{"compound": "rhombohedral lead tin titanium oxide (Pb2SnTiO6)", "space_group": "No. 160", "method": "DFT-LDA", "calculated widest gap near the Fermi level [eV]": 2.472, "calculated gap between filled and empty levels [eV]": 2.472}
{"compound": "monoclinic GeSi2N4", "space_group": "No. 11", "system": "Ga-on-Si substitution (Ga_{Si}) (site 1 of 2), 1 in 8", "method": "HSE03", "calculated widest gap near the Fermi level [eV]": 4.176, "calculated gap between filled and empty levels [eV]": 0.000, "net spin moment of the cell [μB]": 0.995, "largest spin moment on one atom [μB]": 0.274}
{"compound": "rhombohedral ordered LiCd0.5Zn0.5F3", "space_group": "No. 146", "method": "GGA-PBEsol", "calculated widest gap near the Fermi level [eV]": 3.797, "calculated gap between filled and empty levels [eV]": 3.797}
{"compound": "In3PAs2", "space_group": "I-4m2", "system": "Pb substituting for In (next to 4 As), under -1.5% of biaxial strain in the (001) plane, 6.67% Pb", "experimental value": "undoped In3PAs2 (alloy, F-43m): band gap = 0.7 eV (0 K, transmission edge and photoluminescence)", "method": "r2SCAN meta-GGA", "calculated widest gap near the Fermi level [eV]": 0.274, "calculated gap between filled and empty levels [eV]": 0.000}
{"compound": "rhombohedral cadmium chloride (CdCl2)", "space_group": "No. 166", "experimental value": "band gap = 6.4 eV (single crystal, near-normal-incidence reflectance)", "method": "HSE06@PBE", "calculated widest gap near the Fermi level [eV]": 4.713, "calculated gap between filled and empty levels [eV]": 4.713}
{"compound": "trigonal SnSSe", "space_group": "No. 156", "system": "Te-on-S substitution (Te_{S}) (site 2 of 3), 1 in 12", "experimental value": "SnSSe (alloy, P-3m1): band gap = 1.59 eV (nanostructure, diffuse reflectance)", "method": "HSE06@PBE", "calculated widest gap near the Fermi level [eV]": 1.102, "calculated gap between filled and empty levels [eV]": 1.102}
{"compound": "Pb2SSe", "space_group": "R-3m", "system": "neutral Pb vacancy, 28-atom cell", "experimental value": "undoped PbS0.5Se0.5 (alloy, Fm-3m): band gap = 0.33 eV (300 K)", "method": "GGA-PBE", "calculated widest gap near the Fermi level [eV]": 0.679, "calculated gap between filled and empty levels [eV]": 0.000}
{"compound": "trigonal Pb3BrI5", "space_group": "No. 156", "system": "Se-on-I substitution (Se_{I}) (site 1 of 5), 1 in 20", "method": "optB88-vdW", "calculated widest gap near the Fermi level [eV]": 1.937, "calculated gap between filled and empty levels [eV]": 0.018}
{"compound": "monoclinic ordered W0.5Mo0.5Se2", "space_group": "No. 12", "experimental value": "W0.5Mo0.5Se2 (monolayer, P63/mmc): optical gap = 1.57 eV (monolayer, 300 K, photoluminescence)", "method": "r²SCANh", "calculated widest gap near the Fermi level [eV]": 1.543, "calculated gap between filled and empty levels [eV]": 1.543}
{"compound": "hexagonal WSSe", "space_group": "No. 187", "experimental value": "WSSe (P3m1): optical gap = 1.84 eV (film, 1 layer, photoluminescence band centre)", "method": "PBE0", "calculated widest gap near the Fermi level [eV]": 2.129, "calculated gap between filled and empty levels [eV]": 2.129}
{"compound": "willemite-II silicon nitride", "space_group": "No. 220", "experimental value": "Si3N4 (amorphous): band gap = 5.0 eV (approximate value)", "method": "HSE06 hybrid DFT", "calculated widest gap near the Fermi level [eV]": 5.487, "calculated gap between filled and empty levels [eV]": 5.487}
{"compound": "rock-salt CsF", "space_group": "Fm-3m", "experimental value": "band gap = 9.9 eV", "method": "HSE06@PBE", "calculated widest gap near the Fermi level [eV]": 7.372, "calculated gap between filled and empty levels [eV]": 7.372}